DFT results

Cs2F4Hg (I4/mmm, no. 139), +1.5% biaxial strain in the (001) plane by MACE-MPA-0+D3(BJ) (machine-learned potential) → cell volume per atom 23.3 A^3/atom
B2 LiMg (Pm-3m, no. 221) by DFT-PBE → elastic stiffness coefficient c44 28.58 GPa
MoN2Zr (P4/mmm, no. 123) by MS2 → N(E) within ~0.2 eV of EF 0.628 states/eV per atom, mean Fermi velocity ⟨vF⟩ 4.990 10⁵ m/s
Hf2O8SiZr (P-4m2, no. 115) by DFT-PBEsol → cell volume per atom 10.4 A^3/atom
Cu3O8Zn5 (Amm2, no. 38) by MACE-MPA-0 (machine-learned potential) → lowest zone-centre optic mode frequency (negative when imaginary) 59.46 cm⁻¹
Pd by DFT-r2SCAN → cell volume per atom 14.9 A^3/atom [observed: volume 14.71 Å³/atom (diffraction)]
Pt2Mo-type Ni2V, -1% uniaxial strain along [010] by DFT-PBEsol → lattice parameter along the a axis 2.504 angstrom, cell parameter along the b axis 3.487 angstrom, lattice parameter c 7.530 angstrom, crystal density 8.502 g/cm³, avg. NN distance rNN 2.483 angstrom, shortest Ni–neighbor distance in the first coordination shell 2.480 angstrom [observed: Ni2V (Immm): a = 2.559, b = 3.549, c = 7.641 Å (diffraction, on the paper's own axes)]
VRu2IrO8 (Imm2), at 10 GPa by DFT-r2SCAN → lattice parameter along the a axis 6.288 angstrom, cell parameter along the b axis 6.335 angstrom, lattice parameter c 6.006 angstrom, crystal density 7.958 g/cm³, avg. NN distance rNN 1.891 angstrom
ordered SnS0.4Se0.2Te0.4 (I4mm, no. 107) by optB88-vdW → formation energy per atom -0.40 eV per atom
ordered Ta0.125Nb0.875C (P2/m, no. 10), +2% biaxial strain in the (001) plane by PET-OMat-S (machine-learned potential) → cell volume per atom 11.7 A^3/atom
TlMnF3 (Pm-3m), +0.75% uniaxial strain along [001] by DFT (LDA) → maximum local spin moment 4.766 μ_B [observed: unstrained TlMnF3 (Pm-3m): ordered moment 4.9 μB (for Mn, neutron powder diffraction)]
Zr3TiN4 (Pm-3m) by PET-OMat-S (machine-learned potential) → isotropic shear modulus μ (Hill approximation) 130.0 GPa, Hill Young's modulus EH 330.4 GPa, elastic stiffness coefficient c11 484.4 GPa, elastic stiffness coefficient c12 118.0 GPa, elastic stiffness coefficient c44 103.0 GPa, Voigt-Reuss-Hill Poisson ratio ν_VRH 0.271
ordered Ba0.5Sr0.5TiO3 (Fm-3m, no. 225), -1% uniaxial strain along [110] by DFT-r2SCAN → strain energy per atom 1.297 meV per atom, uniaxial stress σ (positive in tension) -3.076 GPa
N4ScTi3 (Pm-3m, no. 221) by DFT-PBEsol → N(E) within ~0.2 eV of EF 0.383 states/eV per atom
AlGaInN3 (P3m1, no. 156), +2.25% biaxial strain in the (0001) plane by DFT-PBE → effective mass of electrons 0.14 m_e
Ba2O5Sn2Te (I422, no. 97), at 2 GPa by r2SCAN+rVV10 → N(E) within ~0.2 eV of EF 0.133 states/eV per atom